Simulation summary

Cd3ZnSSe3 (P3m1), Te substituting for Se (site 2 of 3), 1 in 12 | evGW0@r²SCAN | theoretical widest gap near the Fermi level: 1.353 eV | theoretical gap between filled and empty levels: 1.353 eV
LiYF4 (I41/a), neutral Y vacancy, 24-atom cell | HSE06 (remark: doubtful: the cell, or its vacuum, may be too small for this result) | theoretical widest gap near the Fermi level: 6.111 eV | theoretical gap between filled and empty levels: 3.079 eV; vs measured: undoped LiYF4 (scheelite, I41/a): band gap 10.0 eV
orthorhombic copper germanate (Pmma, No. 51), F replacing O (3-fold site), 1 in 18 | r²SCAN+rVV10 (remark: not the ground state) | theoretical widest gap near the Fermi level: 0.801 eV | theoretical gap between filled and empty levels: 0.000 eV; vs measured: undoped CuGeO3 (orthorhombic chain germanate, Pmma): band gap 3.5 eV (optical absorption)
ordered Mg₀.₈₇₅Zn₀.₁₂₅O (Pmmm, No. 47) | r²SCAN0 | theoretical widest gap near the Fermi level: 7.015 eV | theoretical gap between filled and empty levels: 7.015 eV
β-lithium iron phosphate, neutral O-site vacancy (3-fold site), 28-atom cell | HSEsol | theoretical widest gap near the Fermi level: 3.024 eV | theoretical gap between filled and empty levels: 3.024 eV | net spin moment of the cell: 16 μB | largest spin moment on one atom: 3.620 μB
In₈LuAs₉ (Cm, No. 8), middle pair | HSE06 | theoretical widest gap near the Fermi level: 0.853 eV | theoretical gap between filled and empty levels: 0.853 eV | interaction energy of the pair (negative for attraction): -0.029 eV
CaK₃HP₂O₈ (C2/m, No. 12), neutral O-site vacancy (3-fold site), 30-atom cell | HISS | theoretical widest gap near the Fermi level: 5.375 eV | theoretical gap between filled and empty levels: 5.375 eV
sodium trithiophosphate (Cmc2₁, No. 36) | sX-LDA | theoretical widest gap near the Fermi level: 3.452 eV | theoretical gap between filled and empty levels: 3.452 eV